When Sr$_2$InO$_3$Cl (space group P4/nmm, No. 129) is calculated with vdW-DF-C09, the atomic volume is 17 Å^3/atom.
When L12 TaRh3 (space group Pm-3m) (-2.4% uniaxial strain along [110]) is calculated with DFT-LDA, the atomic volume is 14 Å^3/atom. As measured, unstrained TaRh3 (Pm-3m) has a volume of 14.38 Å³/atom (diffraction).
We ran r2SCAN meta-GGA on IrNiCu$_4$ (space group P4/mmm, No. 123) and found that its atomic volume is 12 Å^3/atom.
We ran r2SCAN meta-GGA on Ir2In2B (space group Immm) (at 1.5 GPa) and found that its atomic volume is 16 Å^3/atom.
We ran HSE12 on Ni$_2$AuSn$_2$ (space group P3m1, No. 156) (under 6 GPa) and found that its atomic volume is 16 Å^3/atom.
We ran MS-PBEl on Cr$_4$Ru (space group I4/m, No. 87) (biaxial ε$_∥$ = -1%, (001) plane) and found that its atomic volume is 12 Å^3/atom.
When TiCu3 (space group Pm-3m) is calculated with BEEF-vdW, the atomic volume is 14 Å^3/atom.
We ran DFT (PBEsol) on CuPO$_4$ (space group I$\bar{4}$, No. 82) and found that its atomic volume is 12 Å^3/atom.